Simulation summary

formula & symmetry & system & method & remark & result & expt. \\
\hline
Li2CdGeO4 & I-42m & - & DFT-r2SCAN & - & calculated least direct gap 3.05 eV & - \\
AgReO4 & I41/a & - & DFT-HSE06 & - & calculated least direct gap 3.74 eV & - \\
Cu7Al2O10 & P-1 & (01-1) surface & r2SCAN+U+rVV10 & may be polar & surface energy 1.99 J/m2 & - \\
MnFe3GeTe2 & P6_3/mmc & - & DFT-r2SCAN & - & bulk modulus 71 GPa & - \\
barium calcium oxide (BaCaO2) & R-3m & - & DFT-r2SCAN & - & net moment 0.00 μB/atom & - \\
ZrW4Zn & P4/nmm & - & DFT-r2SCAN & - & energy of formation -0.01 eV/atom & - \\
BaSrInTaO6 & R3 & - & DFT-HSE06 & - & calculated least direct gap 6.06 eV & - \\
calcium titanium oxide (CaTi2O4) & Cmcm & (110) surface & DFT-r2SCAN & - & work function 2.22 eV & - \\
Sn9Sb6OSe2 & P1 & (001) surface & DFT-r2SCAN & - & surface energy 0.22 J/m2 & - \\
CoIrP4 & P21 & - & DFT-r2SCAN & - & net moment 0.00 μB/atom & - \\
Nb6AlBi intermetallic & P4/mmm & - & DFT-PBEsol & - & net moment 0.00 μB/atom & - \\
NbSbO5 & Cc & - & DFT-r2SCAN & - & bulk modulus 136 GPa & - \\
Ba3NiO5 & I4/mcm & - & DFT-r2SCAN & - & share of the equilibrium shape on {001} 0.0 % & - \\
Ca2MgPd2 intermetallic & Immm & (112) surface, sites: 2 & RPA, on RPBE's structures & - & adsorption energy of H in the RPA -0.39 eV; adsorption energy of CO in the RPA -0.43 eV; adsorption energy of H less that of CO in the RPA 0.04 eV & - \\
actinium aluminum oxide (Ac3AlO6) & P2_1/c & (111) surface & DFT-r2SCAN & - & surface energy 0.74 J/m2 & - \\
FeCo5Al4 intermetallic & P4/mmm & (103) surface & DFT-r2SCAN & - & surface energy 2.61 J/m2 & - \\
neodymium rhenium bromide (NdReBr) & R-3m & - & rev-vdW-DF2 & - & density 8.09 g/cm³; energy above competing phases 27 meV/atom; states at Fermi level 0.69 per eV per atom & - \\
tellurium disulfide & P-3 & - & rev-vdW-DF2 & - & calculated band gap 0.68 eV & - \\
titanium oxide (Ti8O13) & R-3 & - & r2SCAN+U & - & energy of formation -3.17 eV/atom & - \\
silver magnesium telluride (Ag2MgTe2) & P-3m1 & - & G₀W₀@r2SCAN (with r2SCAN's spin-orbit coupling added) & - & calculated least direct gap by G0W0 with spin-orbit coupling 1.37 eV; calculated excess of the least direct gap over the band gap by G0W0 with spin-orbit coupling 0.00 eV & - \\
lead magnesium iodide (PbMgI4) & P2/m & - & r2SCAN+rVV10 & - & density 5.31 g/cm³; energy above competing phases 19 meV/atom; cohesive energy 2.75 eV/atom & - \\
PtCd4 & Im-3m & (110) surface & RPBE & - & adsorption energy of H by RPBE -0.24 eV; adsorption energy of OH by RPBE 0.03 eV; adsorption energy of H less that of OH by RPBE -0.27 eV & - \\
gallium tungsten selenide (Ga3W2Se7) & P-6 & - & vdW-DF-cx & - & volume 23.4 Å³/atom & - \\
Ga(OH)2F & P-1 & carriers: electrons & HSE06 with spin-orbit coupling where it matters, over all directions & - & mean electron mass 0.43 m_e & - \\
lithium bismuth zinc oxide (Li3BiZn2O6) & C2/m & - & DFT-r2SCAN & - & net moment 0.00 μB/atom & - \\
Cr3Ir2Au2 intermetallic & P2/m & (001) surface & RPBE & - & adsorption energy of CO by RPBE -1.08 eV & - \\
Zr3AsN3(0001) surface & P-31m & - & DFT-r2SCAN & - & work function 5.52 eV & - \\
RaBiO2(BO3) & P-62c & - & DD-RSH-CAM with spin-orbit coupling & - & calculated excess of the least direct gap over the band gap by DD-RSH-CAM 0.00 eV & - \\
manganese vanadium oxide (MnV2O4) & Fd-3m & - & SCAN & - & volume 10.8 Å³/atom & volume = 11.04 Å³/atom (diffraction) \\
TlLa4AlTiTa4O20 & P2_1 & - & DFT-r2SCAN & - & energy of formation -3.30 eV/atom & - \\
calcium tin telluride (Ca2Sn5Te8) & P4/mmm & (100) surface & DFT-r2SCAN & perhaps lowered by a distortion & surface energy 0.22 J/m2 & - \\
Sr4Cu3Sb4S12 & P1 & - & r2SCAN+rVV10 & - & energy of formation -1.04 eV/atom & - \\